Computed values

[r²SCAN] ordered Hg0.25Zn0.75S0.75Te0.25 (space group P3m1), P at the Te position, site fraction 1/4: a-axis lattice constant = 3.969 Å, cell parameter along the c axis = 13.29 Å, ⟨dNN⟩ (dopant site, 4-fold coordination) = 2.304 Å, change in average atomic volume = -2.873 %
[PBEsol] CsHF (space group C2/m): a-axis lattice constant = 5.834 Å, unit-cell parameter b = 5.834 Å, cell parameter along the c axis = 8.520 Å
[r²SCAN] ordered In0.4Ga0.2Al0.4As (space group C2): a-axis lattice constant = 13.02 Å, unit-cell parameter b = 5.845 Å, cell parameter along the c axis = 9.209 Å, density = 4.857 g/cm³, mean nearest-neighbour (NN) spacing = 2.493 Å, conventional-cell β = 134.7 degrees
[r²SCAN] Al4Zr2C5 (space group R-3m), In at the Al position (site 2 of 2), doped with 25% indium: a-axis lattice constant = 3.384 Å, cell parameter along the c axis = 42.27 Å, ⟨dNN⟩ (dopant site, 4-fold coordination) = 2.272 Å, change in average atomic volume = 5.791 %
[r²SCAN+D3(BJ)] CdI2-type SiS2, Nb at the Si position, doped with 4.17% niobium: a-axis lattice constant = 3.290 Å, cell parameter along the c axis = 5.850 Å, ⟨dNN⟩ (dopant site, 6-fold coordination) = 2.446 Å, change in average atomic volume = 0.924 %
[HSE06] Rb2LiAsO4 (space group P21): a-axis lattice constant = 5.824 Å, unit-cell parameter b = 7.899 Å, cell parameter along the c axis = 6.612 Å
[r²SCAN] AgGa6Sn (space group P4/mmm), Mg at the Ag position, site fraction 1/4: a-axis lattice constant = 4.313 Å, cell parameter along the c axis = 8.230 Å, ⟨dNN⟩ (dopant site, 12-fold coordination) = 2.976 Å, change in average atomic volume = 0.413 %
[r²SCAN] Sc2Nb3C4 (space group C2/m): a-axis lattice constant = 10.58 Å, unit-cell parameter b = 3.180 Å, cell parameter along the c axis = 7.918 Å, density = 5.940 g/cm³, mean nearest-neighbour (NN) spacing = 2.185 Å, conventional-cell β = 119.1 degrees
[r²SCAN] beta-MgMoO4 (space group C2/m), Cu substituting for Mo (site 1 of 2), 1 in 4: a-axis lattice constant = 10.71 Å, unit-cell parameter b = 8.700 Å, cell parameter along the c axis = 6.952 Å, ⟨dNN⟩ (dopant site, 4-fold coordination) = 1.789 Å, change in average atomic volume = -3.468 %
[r²SCAN] sanmartinite (ZnWO4), Hf at the W position, site fraction 1/4: a-axis lattice constant = 4.676 Å, unit-cell parameter b = 5.704 Å, cell parameter along the c axis = 4.975 Å, ⟨dNN⟩ (dopant site, 6-fold coordination) = 2.090 Å, change in average atomic volume = 0.932 %
[r²SCAN] Cs2SiH6 (space group Fm-3m), Al substituting for Si, 1 in 8: a-axis lattice constant = 8.563 Å, ⟨dNN⟩ (dopant site, 6-fold coordination) = 1.738 Å, change in average atomic volume = 1.414 %
[r²SCAN] dhcp FeH (space group P63/mmc): a-axis lattice constant = 2.631 Å, cell parameter along the c axis = 9.106 Å; vs experiment: a = 2.679, c = 8.77 Å (polycrystal, 90 K, neutron diffraction)
[r²SCAN] Sr2AuAl7 (space group P4mm): a-axis lattice constant = 4.359 Å, cell parameter along the c axis = 11.41 Å
[r²SCAN] Ti5MnIr6 (space group P2/m), vanadium at the Ti position (next to 8 Ir and 4 Ti), site fraction 1/10 (remark: not the ground state): a-axis lattice constant = 4.506 Å, unit-cell parameter b = 5.861 Å, cell parameter along the c axis = 6.785 Å, ⟨dNN⟩ (dopant site, 12-fold coordination) = 2.763 Å, change in average atomic volume = -0.425 %
[r²SCAN] GaAlSb2 (space group C222), Te substituting for Sb, 10% Te: a-axis lattice constant = 3.230 Å, unit-cell parameter b = 7.660 Å, cell parameter along the c axis = 7.706 Å, ⟨dNN⟩ (dopant site, 6-fold coordination) = 3.074 Å, change in average atomic volume = 1.546 %
[r²SCAN] CaYRhPd (space group F-43m), Ni substituting for Pd, 1 in 8: a-axis lattice constant = 6.878 Å, ⟨dNN⟩ (dopant site, 8-fold coordination) = 2.949 Å, change in average atomic volume = -0.603 %
[r²SCAN] FeF2 (space group Pa-3), Cu substituting for Fe, 1 in 16: a-axis lattice constant = 5.104 Å, ⟨dNN⟩ (dopant site, 6-fold coordination) = 2.186 Å, change in average atomic volume = 0.693 %
[r²SCAN] C38-type MnAlGe, Sn at the Ge position, site fraction 1/8: a-axis lattice constant = 3.896 Å, cell parameter along the c axis = 6.017 Å, ⟨dNN⟩ (dopant site, 9-fold coordination) = 2.736 Å, change in average atomic volume = 2.639 %
[r²SCAN+D3(BJ)] SnTeS4 (space group Pmn21): a-axis lattice constant = 3.723 Å, unit-cell parameter b = 6.476 Å, cell parameter along the c axis = 11.90 Å, density = 4.335 g/cm³, mean nearest-neighbour (NN) spacing = 2.594 Å, average layer-to-layer distance = 5.950 Å
[r²SCAN] Mg8LaSb6 (space group R-3), As at the Sb position, site fraction 1/12: a-axis lattice constant = 8.027 Å, cell parameter along the c axis = 21.81 Å, ⟨dNN⟩ (dopant site, 7-fold coordination) = 2.879 Å, change in average atomic volume = -1.557 %
[PBEsol] Mn3Sn (space group P63/mmc), Bi substituting for Sn, 1 in 6: a-axis lattice constant = 5.390 Å, cell parameter along the c axis = 4.254 Å, ⟨dNN⟩ (dopant site, 12-fold coordination) = 2.741 Å, change in average atomic volume = 1.019 %
[r²SCAN] ordered Cd0.75Zn0.25S (space group P3m1), Cu at the Zn position (site 1 of 2), site fraction 1/6: a-axis lattice constant = 4.063 Å, cell parameter along the c axis = 26.66 Å, ⟨dNN⟩ (dopant site, 4-fold coordination) = 2.378 Å, change in average atomic volume = -0.344 %
[PBEsol] CeScSb (space group I4/mmm): a-axis lattice constant = 4.403 Å, cell parameter along the c axis = 16.25 Å
[r²SCAN] SnGe5 (space group P21), Sb at the Ge position (site 5 of 5), site fraction 1/20: a-axis lattice constant = 6.110 Å, unit-cell parameter b = 6.204 Å, cell parameter along the c axis = 7.275 Å, ⟨dNN⟩ (dopant site, 4-fold coordination) = 2.764 Å, change in average atomic volume = 2.204 %